DFT results

According to r2SCAN+D3(BJ)-ATM, zinc aluminate spinel [Fd-3m] ((110)-plane biaxial strain: -2%) (remark: without LO-TO splitting) has a maximum zone-center phonon frequency (no LO-TO splitting) of 812 cm^-1. Experiment gives unstrained ZnAl2O4 (Fd-3m) a highest zone-centre phonon of 758 cm⁻¹ (single crystal, Raman).
At the PET-OMAD-S (machine-learned potential) level, Ga5N2As3 [Imm2] (lattice parameters set to Ga5N2P3 values) (remark: without LO-TO splitting) shows a maximum zone-center phonon frequency (no LO-TO splitting) of 581 cm^-1.
At the MACE-MPA-0 (machine-learned potential) level, ZrTaSi [P-62m] (remark: without LO-TO splitting) shows a maximum zone-center phonon frequency (no LO-TO splitting) of 449 cm^-1.
At the SevenNet-0 (machine-learned potential) level, Cs2SbO3F [I4mm] (remark: without LO-TO splitting) shows a maximum zone-center phonon frequency (no LO-TO splitting) of 660 cm^-1.
At the Stillinger-Weber (force field) level, Cd2HgZnSe4 [Cm] ((001)-plane biaxial strain: -0.8%) (remark: without LO-TO splitting) shows a maximum zone-center phonon frequency (no LO-TO splitting) of 307 cm^-1.
At the optB88-vdW level, AsSeCl [C2/m] (remark: without LO-TO splitting) shows a maximum zone-center phonon frequency (no LO-TO splitting) of 262 cm^-1.
According to DFT-PBEsol, Mg2Hf2AsP3 [Pm] (at a pressure of 6 GPa) (remark: without LO-TO splitting) has a maximum zone-center phonon frequency (no LO-TO splitting) of 356 cm^-1.
According to DFT-PBEsol, manganous oxide [P6_3mc] (lattice parameters set to CdO values) (remark: without LO-TO splitting) has a maximum zone-center phonon frequency (no LO-TO splitting) of 349 cm^-1. When unstrained MnO (rhombohedrally distorted rock salt, type-II antiferromagnetic, Fm-3m) is measured, the highest zone-centre phonon is 293.6 cm⁻¹ (single crystal, 4.3 K, inelastic neutron scattering).
According to HISS+SOC, gamma′-Pt3Al ((110)-plane biaxial strain: -1.6%) (remark: without LO-TO splitting) has a maximum zone-center phonon frequency (no LO-TO splitting) of 243 cm^-1.
At the rVV10 level, rock-salt lead monosulfide (remark: without LO-TO splitting) shows a maximum zone-center phonon frequency (no LO-TO splitting) of 62 cm^-1. Measurements on PbS (Fm-3m) find a highest zone-centre phonon of 65.04 cm⁻¹ (300 K, zone-centre TO phonon).
According to MACE-MPA-0+D3(BJ) (machine-learned potential), CsSrGaCl6 [P312] (remark: without LO-TO splitting) has a maximum zone-center phonon frequency (no LO-TO splitting) of 270 cm^-1.
According to r2SCAN+D3(BJ), TiPb2S3Se3 [P3m1] (remark: without LO-TO splitting) has a maximum zone-center phonon frequency (no LO-TO splitting) of 293 cm^-1.
According to MACE-MPA-0 (machine-learned potential), Cu3AlS4 [I-42m] (remark: without LO-TO splitting) has a maximum zone-center phonon frequency (no LO-TO splitting) of 390 cm^-1.
According to MACE-MPA-0 (machine-learned potential), BeCu2SnTe4 [I-4] (-2.4% uniaxial strain along [100], other dimensions held) (remark: without LO-TO splitting) has a maximum zone-center phonon frequency (no LO-TO splitting) of 453 cm^-1.
At the DFT (r2SCAN) level, Heusler FeCo2Ge [Fm-3m] (+0.8% uniaxial strain along [111]) (remark: without LO-TO splitting) shows a maximum zone-center phonon frequency (no LO-TO splitting) of 254 cm^-1.
According to MACE-MPA-0 (machine-learned potential), FeRhSi2 [P4/mmm] (remark: without LO-TO splitting) has a maximum zone-center phonon frequency (no LO-TO splitting) of 330 cm^-1.